Computed values

Crystal  Space group  Method  Result  observed
AuGeSe3  C2/m  r2SCAN+rVV10  centroid of the occupied Se 4p PDOS (E$_{F}$ = 0) -3.62 eV  -
Ca$_{2}$Rh$_{12}$Ge$_{7}$  #174  r2SCAN  second-order elastic constant C$_{11}$ 253 GPa; second-order elastic constant C$_{12}$ 144 GPa; second-order elastic constant C$_{13}$ 139 GPa; second-order elastic constant C$_{33}$ 234 GPa; second-order elastic constant C$_{44}$ 88.8 GPa  -
C$_{14}$H$_{16}$N$_{8}$O$_{4}$Pt  #2  r2SCAN+rVV10 shifted to the HSE06 gap  static refractive index n(0) 1.84; electronic dielectric constant 3.40; n(589 nm) 1.91; Δn (long-wavelength limit) 0.250; refractive-index anisotropy at 589 nm 0.300; Abbe number (ν$_{d}$) 18  -
Al2CO  I-42d  r2SCAN  ΔE$_{f}$ -1.4 eV per atom  -
ScNbCo  C2/m  r2SCAN  ε′(633 nm) 5.7; imaginary part of the dielectric function at 633 nm 25  -
Y2Zn3Si  Pmm2  r2SCAN  minimum Zn–Si interatomic distance 2.42 Å; Zn–Zn nearest-neighbor distance 2.42 Å; minimum Y–Si interatomic distance 3.07 Å; minimum Y–Zn interatomic distance 3.07 Å  -
Ti$_{2}$Au$_{2}$C  #166  r2SCAN  average volume per atom 15 Å³ per atom  -
La2MgPd4Zn3  P-4m2  r2SCAN  unscreened free-carrier plasma energy ħω_p 4.39 eV; smallest eigenvalue of the unscreened plasma frequency tensor 4.31 eV; first (lowest) plasmon energy 10.51 eV; −Re(ε)/Im(ε) at a wavelength of 633 nm 0.71; solar absorptance of an opaque sample 35 %; luminous transmittance T$_{lum}$ for a 10 nm thin film 36 %  -
YRhSn$_{2}$  #63  r2SCAN  interband contribution to ε$_{2}$ at 3 eV 14; interband contribution to ε$_{2}$ at 5 eV 10  -
Hg$_{2}$CdO$_{2}$(SeO$_{4}$)  #2  r2SCAN  m* of holes at 15° from the a-axis 1.5 m_0; hole effective mass m$_{h}$* at 12° from [010] 2.2 m_0; hole effective mass at 7° from the normal to the ab plane 8.0 m_0  -
GaNbO4  I-4  r2SCAN+rVV10  average volume per atom 23 Å³ per atom  GaNbO4 (C2): volume 12.59 Å³/atom (diffraction)
Sr$_{2}$GaIrO$_{6}$  #14  r2SCAN  calculated minimum direct band gap 0.28 eV  -
V5Mo4Cr2  P-1  r2SCAN  net magnetic moment μ 0.0 μB/atom  -
AgZn$_{3}$  #187  r2SCAN  ω$_{p}$ 8.21 eV; v$_{F}$,rms 13.0 ×10⁵ m/s; product of electrical resistivity ρ and carrier mean free path λ 9.98 ×10⁻¹⁶ Ω m²; plasma frequency along the direction where it is lowest 8.16 eV; maximum plasma energy ħω_p 8.32 eV; ρ$_{0λ}$ along the best axis 9.55 ×10⁻¹⁶ Ω m²  -
SrTa$_{2}$Nb$_{2}$O$_{6}$  #123  r2SCAN  modulus of rigidity (G) 125 GPa; Young's modulus 315 GPa; Poisson's ratio 0.26; mass density 8.68 g/cm3; inverse volume compressibility 215 GPa; universal elastic anisotropy index 0.46  -
Ni$_{5}$O$_{4}$(AsO$_{4}$)$_{2}$  #5  r2SCAN+U  modulus of rigidity (G) 61.0 GPa; Young's modulus 155 GPa; Poisson's ratio 0.27; mass density 5.22 g/cm3; inverse volume compressibility 112 GPa; universal elastic anisotropy index 0.57  -